Computed values

Within LAK, Ru2HgSi (P4/mmm) is found to have an electronic density of states near the Fermi level (within about 0.2 eV) of 0.953 states/eV per atom and a mean Fermi velocity ⟨vF⟩ of 3.437 10⁵ m/s.
Within LDA, PdAuAg6In4 (Cm) is found to have a mean atomic volume of 17.5 Å³ per atom.
Within LAK, Hf2Ta3N5 (R-3m) is found to have a calculated Eg of 0.00 eV.
Within rSCAN, Mn3PtN (P-4m2) is found to have a magnetic moment per atom of 0.00 μ_B/atom.
ordered FeSe0.5Te0.5 (P-6m2) was studied in PBEsol, where its mean atomic volume equals 16.1 Å³ per atom.
δ-TiN was studied in GFN1-xTB (tight binding), where its mean atomic volume equals 9.2 Å³ per atom. Experimentally, TiN (Fm-3m) has a volume of 9.51 Å³/atom (diffraction).
Within r2SCAN+rVV10, LaScTa2S8 (Cm) is found to have a ΔHf of -1.53 eV/atom.
Within PBEsol, AlBN2 (P3m1) (at p = 8 GPa) is found to have a calculated Eg of 3.97 eV.
Within r²SCAN, Fe3PdPtNi (P3m1) is found to have a magnetic moment per atom of 1.71 μ_B/atom.
Within GFN1-xTB (tight binding), VN (Fm-3m) (at p = 9 GPa) is found to have a shear modulus (VRH average) of 52.03 GPa, a Young's modulus (Voigt–Reuss–Hill average) of 142.7 GPa, a c11 of 264.6 GPa, a c12 of 144.2 GPa, a c44 of 47.17 GPa and a νH of 0.371. Experimentally, VN (Fm-3m) has a C11 of 533 GPa (film, line-focus acoustic microscopy) and a Poisson's ratio of 0.256 (film, VRH average of measured elastic constants). Experimentally, VN (Fm-3m) at ambient pressure has a shear modulus of 159 GPa (isotropic average). Experimentally, VN (cubic, Fm-3m) has a C12 of 121 GPa (epitaxial single-crystal film on MgO(001), 1.2 um thick, SAW velocity directional variation) and a C44 of 132 GPa (epitaxial single-crystal film on MgO(001), 2.6 um thick, SAW velocity directional variation). Experimentally, VN (cubic, Fm-3m) at ambient pressure has a Young's modulus of 380 GPa (298 K).
RbCoP3O9 (P-6c2) was studied in r²SCAN, where its largest local magnetic moment (spin contribution) equals 2.740 Bohr magnetons.
Within RPBE, Li2AgSn (F-43m) (at p = 10 GPa) is found to have an electronic density of states near the Fermi level (within about 0.2 eV) of 0.222 states/eV per atom and a mean Fermi velocity ⟨vF⟩ of 11.34 10⁵ m/s.
Within MACE-MPA-0 (machine-learned potential), Hf3Nb2O10 (I4/mmm) is found to have a shear modulus (VRH average) of 96.70 GPa, a Young's modulus (Voigt–Reuss–Hill average) of 259.1 GPa, a c11 of 403.1 GPa, a c12 of 292.5 GPa, a c13 of 123.3 GPa and a c33 of 542.1 GPa.
Within RPBE, ordered Ga0.875Al0.125P (P3m1) is found to have a ΔHf of -0.43 eV/atom.
CuGa2SiN4 (P-6m2) was studied in RPBE, where its electronic density of states near the Fermi level (within about 0.2 eV) equals 0.174 states/eV per atom.
Within PET-MAD-S 1.6 (machine-learned potential), a 2D sheet of NbSSe (uniaxial strain of -0.75% in the sheet plane, transverse to the shortest primitive vector) is found to have a strain energy of 0.257 meV/atom and a σ2D (uniaxial, tensile positive) of -0.381 N/m.
V4CN3 (Pm-3m) (at 7.5 GPa) was studied in PBEsol, where its electronic density of states near the Fermi level (within about 0.2 eV) equals 0.691 states/eV per atom, its shear modulus (VRH average) equals 211.1 GPa, its Young's modulus (Voigt–Reuss–Hill average) equals 533.0 GPa, its c11 equals 783.4 GPa, its c12 equals 168.9 GPa and its c44 equals 163.6 GPa.
Within PBE, a sheet of HfTaS2Se2 is found to have an electronic density of states near the Fermi level (within about 0.2 eV) of 0.352 states/eV per atom.
Mo4HgPb (C2/m) (at 12 GPa) was studied in PBEsol, where its longest Hg–X distance (X = first-shell neighbor) equals 3.273 Å and its change in cell volume equals -5.573 %.
Within rev-vdW-DF2, LaTiAl4 (P6/mmm) (+4.5% uniaxial strain along [11-20]) is found to have an electronic density of states near the Fermi level (within about 0.2 eV) of 0.699 states/eV per atom, a strain energy of 15.51 meV/atom and an applied uniaxial stress (σ > 0 for tension) of 5.408 GPa.
Within HSE06@PBE, zinc-blende InP (F-43m) (+1.2% shear strain between [110] and [001]) is found to have a calculated Eg of 1.04 eV. As measured, unstrained InP (zincblende, F-43m) has a band gap of 1.34 eV (300 K, direct).
Within PET-OMAD-S (machine-learned potential), Ba2Pd7Hg3O14 (C2/m) (under uniaxial strain of +2.4% in the [001] direction, other dimensions fixed) is found to have a strain energy of 5.774 meV/atom and an applied uniaxial stress (σ > 0 for tension) of 5.478 GPa.
Within HSE06, MgGeSn2O6 (R3) is found to have a calculated minimum vertical band gap of 3.217 eV.
Within LDA, M'-YTaO4 (P2/c) (remark: doubtful: it includes the strain energy of another functional's geometry) is found to have a ΔHf of -3.77 eV/atom. Experiment gives YTaO4 (P2/c) a formation enthalpy of -2067 kJ/mol (M' monoclinic, powder, 298 K, oxide melt solution calorimetry with literature oxide enthalpies).
Within PBEsol, AgAsSe2 (R-3m) is found to have a mean atomic volume of 20.6 Å³ per atom. As measured, it has a volume of 22.54 Å³/atom (diffraction).
Within HSE06@PBE, CaFCl (F-43m) is found to have a calculated Eg of 8.24 eV.
Mg3PdCu8 (P-4m2) (strained +6.75% in shear between [100] and [001]) was studied in PBEsol, where its average nearest-neighbor distance equals 2.504 Å, its shortest Cu–neighbor distance in the first coordination shell equals 2.371 Å and its longest Cu–X distance (X = first-shell neighbor) equals 2.971 Å.
TaN (P63mc) was studied in PBEsol, where its electronic density of states at the Fermi level N(EF) equals 0.230 states/eV per atom, its mean Fermi velocity ⟨vF⟩ equals 3.042 10⁵ m/s and its energy difference ΔE with respect to the P-62m phase equals 463.7 meV/atom.
Within PBEsol, HfVTi2O8 (Cmmm) (under uniaxial strain of +1.6% in the [100] direction, other dimensions fixed) is found to have a magnetic moment per atom of 0.08 μ_B/atom.
δ-MoN (P63mc) (-1.5% biaxial strain in the (0001) plane) was studied in PET-OMAD-S (machine-learned potential), where its strain energy equals 7.520 meV/atom and its mean biaxial stress (tension positive) equals -8.445 GPa.
AgAu3Cu2Sn2 (Pm) (+3% (001) biaxial strain) was studied in PBE, where its longest Ag–X distance (X = first-shell neighbor) equals 3.035 Å and its out-of-plane strain ε⊥ for the (001) orientation equals -4.789 %.
Within PBEsol, a 2D sheet of SnSSe (in-plane εxx = εyy = +2%) is found to have a lowest q = 0 optical phonon frequency ν_opt (minus sign if imaginary) of 132.6 cm^-1.